First-principles data

Compound; Symmetry; System; Theory; Calculated smallest direct gap [eV]; measured
BeCl2; Fm-3m; -; HSE06@PBE; 3.209; -
ZnSnBr6; -; two-dimensional (2D) nanosheet, biaxial in-plane strain ε = +4%; HSE06 hybrid DFT; 3.172; -
Ge2SeSO6; Pm; -; r2SCANh; 3.928; -
RbKNb2O6; P4/mmm; +1.6% [001] uniaxial strain; B3LYP; 3.181; -
Na6SiWO8; P2; +1% biaxial strain in (100), no Poisson relaxation; r2SCAN meta-GGA; 3.416; -
Cu2ScGaO4; P-3m1; -; PBE0; 3.876; -
magnesium germanium nitride; R-3m; -; DFT (PBE); 2.912; MgGeN2 (Pna21): band gap 4.28 eV (film, optical transmittance)
rhombohedral potassium niobate; -; -; PBEsol+SOC; 2.932; -
GeBi2Sb2Se7; P-3m1; -; r2SCAN+rVV10; 0.257; -
2H-CuInO2; P63/mmc; +3% uniaxial strain along [0001]; mBJ; 1.450; -
WMoTe4; P-6m2; -; GW (G0W0 from PBE); 1.198; -
BaPbTi2O6; Pmm2; under +1.5% shear between [001] and [010]; SCAN; 2.569; -